orthorhombic PbCuO2 (Imma) was studied in r2SCAN meta-GGA, where its largest atomic moment equals 0.55 μB, its magnetisation equals 0.00 T and its lead of parallel spins over the best other order equals -79.5 meV per magnetic atom.

Within r2SCAN+rVV10, K2NiAs2 (Cmcm) is found to have a density of 3.71 g/cm³, an energy above competing phases of -20 meV/atom and a cohesive energy of 3.10 eV/atom.

rhombohedral cesium germanium iodide was studied in r2SCAN meta-GGA, where its density equals 4.37 g/cm³ and its cohesive energy equals 2.60 eV/atom.

Within r2SCAN meta-GGA, orthorhombic Cs2AuClF8 (Immm) is found to have a density of 4.74 g/cm³, an energy above competing phases of 6 meV/atom and a cohesive energy of 2.85 eV/atom.

Within GGA-PBE, V3ReB4 (Pmm2) is found to have a net moment of 0.00 μB/atom.

Within GGA-PBE, monoclinic SrB2O3F2 (P2_1) is found to have a density of 3.93 g/cm³, an energy above competing phases of 17 meV/atom and a cohesive energy of 6.16 eV/atom.

Within r2SCAN+U+rVV10, orthorhombic Li2VCl4 (Imma) is found to have a calculated least direct gap of 3.26 eV.

Within HSE06 hybrid DFT, Ba2BeF6 (P-3m1) is found to have a calculated least direct gap of 9.61 eV, a density of 5.52 g/cm³ and an energy above competing phases of 191 meV/atom.

orthorhombic Na2Be2GeSe (Pmm2) was studied in r2SCAN+rVV10, where its calculated band gap equals 0.00 eV.

hexagonal platinum monoboride (P6_3/mmc) was studied in GGA-PBE, where its net moment equals 0.00 μB/atom.

MnCo3B4 (Pmm2) was studied in r2SCAN meta-GGA, where its volume equals 7.9 Å³/atom.

tetragonal GdIn (P4/mmm) was studied in r2SCAN meta-GGA, where its bulk modulus equals 58 GPa.

Within GGA-PBE, cubic UTc2Al (Fm-3m) is found to have a volume of 16.9 Å³/atom.

tetragonal CaAl2Se4 (I-4) was studied in GGA-PBE, where its volume equals 27.4 Å³/atom.

Rb4Sn3I12 (R-3) was studied in r2SCAN+rVV10, where its energy of formation equals -0.99 eV/atom.

Within r2SCAN meta-GGA, tetragonal chromium niobate (I4_1md) is found to have a spin polarisation of a current along its best direction of 0.0 %, a largest altermagnetic splitting of 0.00 eV, a mean altermagnetic splitting of 0.000 eV and a lead of the best altermagnetic order over the best other of -12.0 meV per magnetic atom.

Within r2SCAN meta-GGA, orthorhombic Mg3Au5 (Cmmm) is found to have a density of 12.61 g/cm³, an energy above competing phases of 11 meV/atom, a cohesive energy of 3.28 eV/atom and a states at Fermi level of 0.27 per eV per atom.

Within HSE06 hybrid DFT, Tl2Fe3O3(SO4)2 (P321) is found to have a band gap by HSE06 of 0.94 eV.

Within r2SCAN+rVV10, tetragonal thallium tetrafluoroborate (I4_1/amd) is found to have a net moment of 0.00 μB/atom.

cubic cesium hexafluorocobaltate(IV) (Fm-3m) was studied in r2SCAN+U (remark: the magnetic order is undecided), where its net moment equals 0.11 μB/atom.

Within r2SCAN meta-GGA, orthorhombic palladium tetrafluoride (Fdd2) is found to have a density of 4.84 g/cm³ and a cohesive energy of 2.89 eV/atom.

Within r2SCAN+rVV10, trigonal LaCuZnP2 (P3m1) is found to have an energy of formation of -0.91 eV/atom.

Within r2SCAN meta-GGA, monoclinic NdSBr (P2_1/c) is found to have a volume of 28.6 Å³/atom. In experiments on NdSBr (P21/c), the volume is 27.81 Å³/atom (diffraction).

Within GGA-PBE, monoclinic Zr2Ir2Si (C2/c) is found to have a volume of 17.4 Å³/atom.

Within G0W0@r2SCAN, KCl3 (Pnma) is found to have a calculated excess of the least direct gap over the band gap by G0W0, before the exciton of 0.09 eV.

Within r2SCAN meta-GGA, hexagonal HfOsAs (P-62m) is found to have a volume of 16.2 Å³/atom.

Within r2SCAN meta-GGA, tetragonal ThNiSi (I4_1md) is found to have a density of 9.09 g/cm³, an energy above competing phases of -37 meV/atom, a cohesive energy of 5.92 eV/atom and a states at Fermi level of 0.77 per eV per atom.

Within GGA-PBE, rhombohedral NaScS2 (R-3m) is found to have a net moment of 0.00 μB/atom.

KAlTe2 (I-42d) was studied in an optimally tuned hybrid (PBE-based), where its tuned share of exact exchange at short range equals 39.8 % and its spread of the Wannier function that it's tuned on equals 2.88 Å².

Within r2SCAN meta-GGA, tetragonal Cs3(N3)Se (P-42_1m) is found to have a net moment of 0.00 μB/atom.

Within r2SCAN meta-GGA, hexagonal HfTiCr2Ge2 (P-62m) is found to have a net moment of 0.63 μB/atom.

Li2CeBeO4 (I-42m) was studied in r2SCAN meta-GGA, where its volume equals 9.5 Å³/atom.